Simulation summary

| compound | symmetry | case | functional | remark | result | experiment |
|---|---|---|---|---|---|---|
| Sc3GaAlN5 | R3m | +3% uniaxial strain along [0001] | DFT-PBEsol | - | static dielectric constant κ 12 | - |
| Pb2 Sn1 Te4 Zn1 | #160 | - | DFT-HSE06 | - | DOS near EF (about ±0.2 eV) 0.053 states/eV per atom | - |
| Ag2O3 | Fdd2 | -2% biaxial strain in the (100) plane | DFT-HSE06 | - | cell volume per atom 12 Å3/atom | unstrained Ag2O3 (Fdd2): volume = 12.36 Å³/atom (diffraction) |
| Ca1 Sr1 | #166 | lattice fixed to that of BaCa | HSE03 | - | DOS near EF (about ±0.2 eV) 1.254 states/eV per atom; average Fermi velocity 4.179 10⁵ m/s | - |
| BeZn3Te4 | P-4m2 | -2.4% biaxial strain in the (100) plane | DFT-PBEsol | without LO-TO splitting | highest-frequency Γ mode without LO–TO splitting 470 1/cm | - |
| Se2 Te3 Zn5 | #160 | - | optB88-vdW | - | computed electronic band gap 0.4 eV | - |
| AgPtCuAl | Pmmm | - | DFT-r2SCAN | - | mass density 11.35 g/cm3; average nearest-neighbor distance 2.642 angstrom; mean interatomic distance between platinum and its 12 nearest neighbouring atoms 2.738 angstrom; mean interatomic distance between silver and its 12 nearest neighbouring atoms 2.738 angstrom | - |
| Ag1 Ge2 Zr1 | #129 | - | MACE-MPA-0 (machine-learned potential) | without LO-TO splitting | highest-frequency Γ mode without LO–TO splitting 215 1/cm | - |
| Cd1 Hg1 Mg2 Te6 Zn2 | #3 | -2.4% (001) biaxial strain | DFT-HSE06 | - | computed direct band gap 1.251 eV; elastic strain energy 9.259 meV atom⁻¹; avg. in-plane stress (+ = tension) -2.183 GPa | - |
| V2Ru3Zn | P4/mmm | -1.6% uniaxial strain along [001] | DFT-PBEsol | - | DOS near EF (about ±0.2 eV) 0.670 states/eV per atom; elastic strain energy 2.845 meV atom⁻¹; uniaxial stress (+ tensile, − compressive) -4.242 GPa | - |
| kesterite-type Cu2ZnSnS4 | - | biaxially strained by +2.4% in the (001) plane, cell otherwise fixed | PBEsol+D3(BJ) | doubtful: the gap is so narrow that the bands may be crossed or inverted | computed electronic band gap 0.1 eV | - |
| W1 Zr4 | #87 | lattice fixed to that of Ti4W | DFT-r2SCAN | - | DOS near EF (about ±0.2 eV) 1.019 states/eV per atom | - |
| Ni6AlSi | P4/mmm | - | DFT-PBEsol | - | heat of formation -0.5 eV per atom | - |
| Au2 Cd1 Si1 Te4 | #121 | - | BEEF-vdW | - | cell volume per atom 33 Å3/atom | - |
| CaCdGa3 | F222 | - | vdW-DF3-opt2 | - | DOS near EF (about ±0.4 eV) 0.249 states/eV per atom | - |
| As2 Mg6 N1 P1 | #225 | - | GAM | - | cell volume per atom 19 Å3/atom | - |